Formula; Symmetry; System; Functional; Result; observed
KPuCO5; P63/mmc; -; DFT (PBEsol); "a-axis lattice constant 5.050 Å; cell length c 10.14 Å"; a = 5.09, c = 9.83 Å
MgY2Ag intermetallic; Fm-3m; Au-on-Ag substitution, 1 in every 8 substituted; rVV10; near-Fermi-level density of states (DOS, window half-width ≈ 0.4 eV) 1.076 states/eV per atom; -
Zr3Ta3Al2C4; P3m1; Zn substituting for Al (next to 6 Al, 3 Ta and 3 Zr), 1 in 6; HSE12; near-Fermi-level density of states (DOS, window half-width ≈ 0.4 eV) 0.254 states/eV per atom; -
hafnium nitride Hf3N; R-3c; (11-20) facet, film thickness 11.0 Å; WC; near-Fermi-level density of states (DOS, window half-width ≈ 0.2 eV) 0.792 states/eV per atom; -